{"compound": "skutterudite EuRu4Sb12", "method": "PBE", "formation energy [eV per atom]": -0.30}
{"compound": "NaB3O5", "space_group": "P21/c", "method": "HSE06+D3", "formation energy [eV per atom]": -2.50, "expt.": "formation enthalpy = -2299.1 kJ/mol, or -2.6476 eV/atom (monoclinic, 298 K)"}
{"compound": "Mg2Cu", "space_group": "Fddd", "method": "PET-OMat (a learned potential that was trained on PBE), at its own relaxed structure and not DFT's", "formation energy [eV per atom]": -0.11, "expt.": "formation enthalpy = -29.41 kJ/mol (calorimetry)"}
{"compound": "Ag2Nb(S2)(P2S6)", "space_group": "Pnma", "method": "r²SCAN", "formation energy [eV per atom]": -0.49}
{"compound": "C15 ZrZn2", "space_group": "Fd-3m", "method": "vdW-DF-cx", "formation energy [eV per atom]": -0.32, "expt.": "formation enthalpy = -148 kJ/mol (298 K)"}
{"compound": "Mn3B4", "space_group": "Immm", "method": "LAK", "formation energy [eV per atom]": -0.28, "expt.": "formation enthalpy = -236.4 kJ/mol (orthorhombic, 298 K)"}
{"compound": "InAlP2", "space_group": "I-42d", "method": "PBEsol", "formation energy [eV per atom]": -0.39}
{"compound": "Cs2Hg6S7", "space_group": "P42nm", "method": "vdW-DF3-opt2", "formation energy [eV per atom]": -0.46}